Compound	Symmetry	System	Method	Result	measured
trigonal AlB5N6	No. 157	-	PET-OMAD-S (machine-learned potential)	shear modulus (Hill average) 267.5 GPa; Young's modulus (Hill average) 631.3 GPa; highest zone-centre vibration of the computed cell 1053 cm⁻¹; energy of mixing from AlN and BN in the P63mc structure 134.9 meV/atom; Poisson's ratio (Hill average) 0.180; Vickers hardness (empirical estimate) 40.39 GPa	-
cubic Cs2LiBiCl6	No. 225	-	DFT-PBEsol	shear modulus (Hill average) 11.50 GPa; Young's modulus (Hill average) 29.46 GPa; elastic constant C11 37.14 GPa; elastic constant C12 15.12 GPa; elastic constant C44 11.83 GPa	-
tetragonal Ag2InGaTe4	No. 82	-	DFT-PBEsol	shear modulus (Hill average) 16.13 GPa; Young's modulus (Hill average) 43.40 GPa; highest zone-centre vibration of the computed cell 194.3 cm⁻¹; energy of mixing from AgInTe2 and AgGaTe2 in the I-42d structure 1.619 meV/atom; Poisson's ratio (Hill average) 0.345; longitudinal speed of sound in a polycrystal 3.367 km/s	-
Ga2AlSb3	P3m1	-	PET-OMAD-S (machine-learned potential)	shear modulus (Hill average) 27.26 GPa; Young's modulus (Hill average) 68.84 GPa; elastic constant C11 89.82 GPa; elastic constant C12 30.10 GPa; elastic constant C13 24.57 GPa; elastic constant C33 97.02 GPa	-
half-Heusler HfPtGe	-	-	PET-OMAD-S (machine-learned potential)	shear modulus (Hill average) 58.55 GPa; Young's modulus (Hill average) 156.2 GPa; elastic constant C11 212.8 GPa; elastic constant C12 129.2 GPa; elastic constant C44 73.40 GPa; Poisson's ratio (Hill average) 0.334	-
KCl	-	-	PET-OMAD-S (machine-learned potential)	shear modulus (Hill average) 9.80 GPa; Young's modulus (Hill average) 24.87 GPa; elastic constant C11 41.25 GPa; elastic constant C12 6.20 GPa; elastic constant C44 6.51 GPa; Poisson's ratio (Hill average) 0.268	shear modulus 9.4 GPa (sylvite, single crystal, 298 K), Young's modulus 24 GPa (298 K, forged single crystal), C11 40 GPa (NaCl type, single crystal), C12 6.98 GPa (single crystal, 295 K), C44 6.28 GPa (single crystal), Poisson's ratio 0.27 (sylvite, isotropic polycrystal average)
rocksalt RbF	No. 225	-	DFT-PBE	shear modulus (Hill average) 13.30 GPa; Young's modulus (Hill average) 33.89 GPa; elastic constant C11 50.03 GPa; elastic constant C12 12.53 GPa; elastic constant C44 10.53 GPa; highest zone-centre vibration of the computed cell 162.8 cm⁻¹	shear modulus 12.84 GPa (NaCl structure, polycrystal, 298 K, Voigt-Reuss-Hill average of single-crystal constants, from single-crystal elastic constants), Young's modulus 33.35 GPa (NaCl structure, polycrystal, 298 K, Voigt-Reuss-Hill average of single-crystal constants, from single-crystal elastic constants), C11 55.3 GPa (295 K), C12 13.95 GPa (NaCl structure, single crystal, 298 K, adiabatic, ultrasonic), C44 9.1 GPa (rock salt, single crystal)
cubic CaF2	-	-	DFT-PBE	shear modulus (Hill average) 38.27 GPa; Young's modulus (Hill average) 98.76 GPa; elastic constant C11 154.0 GPa; elastic constant C12 40.83 GPa; elastic constant C44 29.31 GPa	shear modulus 42.7 GPa (298 K, ultrasonic pulse superposition), Young's modulus 111 GPa (polycrystal, conventional grain size), C11 164 GPa (cubic, single crystal, 298 K), C12 43.98 GPa (single crystal, 298 K), C44 34.7 GPa (fluorite, single crystal, 293 K, ultrasonic)
cubic Zn4S3O	No. 215	-	PET-OMAD-S (machine-learned potential)	shear modulus (Hill average) 34.25 GPa; Young's modulus (Hill average) 90.99 GPa; highest zone-centre vibration of the computed cell 394.4 cm⁻¹; energy of mixing from ZnS and ZnO in the F-43m structure 63.75 meV/atom; Poisson's ratio (Hill average) 0.329; longitudinal speed of sound in a polycrystal 5.441 km/s	-
vacancy-ordered double perovskite Rb2SnCl6	-	-	DFT-PBEsol	shear modulus (Hill average) 7.03 GPa; Young's modulus (Hill average) 17.88 GPa; elastic constant C11 19.97 GPa; elastic constant C12 9.63 GPa; elastic constant C44 8.64 GPa	-
hexagonal Zr2RuC	No. 194	-	PET-OMat-S (machine-learned potential)	shear modulus (Hill average) 59.20 GPa; Young's modulus (Hill average) 158.1 GPa; elastic constant C11 248.5 GPa; elastic constant C12 106.4 GPa; elastic constant C13 103.1 GPa; elastic constant C33 329.2 GPa	-
tetragonal HfTiCN	No. 123	-	SevenNet-0 (machine-learned potential)	shear modulus (Hill average) 144.9 GPa; Young's modulus (Hill average) 368.8 GPa; elastic constant C11 511.9 GPa; elastic constant C12 276.5 GPa; elastic constant C13 101.2 GPa; elastic constant C33 483.9 GPa	-
tetragonal TaTiC2	No. 123	-	PET-OMAD-S (machine-learned potential)	shear modulus (Hill average) 171.1 GPa; Young's modulus (Hill average) 424.0 GPa; highest zone-centre vibration of the computed cell 658.4 cm⁻¹; energy of mixing from TaC and TiC in the Fm-3m structure -78.03 meV/atom; Poisson's ratio (Hill average) 0.239; longitudinal speed of sound in a polycrystal 7.044 km/s	-
B1 ScSb	-	-	PET-OMat-S (machine-learned potential)	shear modulus (Hill average) 31.73 GPa; Young's modulus (Hill average) 81.67 GPa; elastic constant C11 144.8 GPa; elastic constant C12 23.36 GPa; elastic constant C44 19.91 GPa; Poisson's ratio (Hill average) 0.287	-
rhombohedral YTlS2	No. 166	-	PET-OMAD-S (machine-learned potential)	shear modulus (Hill average) 27.66 GPa; Young's modulus (Hill average) 70.08 GPa; elastic constant C11 88.50 GPa; elastic constant C12 26.66 GPa; elastic constant C13 32.96 GPa; elastic constant C33 88.67 GPa	-
2H-SnS2	P-3m1	at 1 GPa	PBE+D3(BJ)	shear modulus (Hill average) 26.80 GPa; Young's modulus (Hill average) 67.11 GPa; elastic constant C11 134.6 GPa; elastic constant C12 37.46 GPa; elastic constant C13 21.55 GPa	-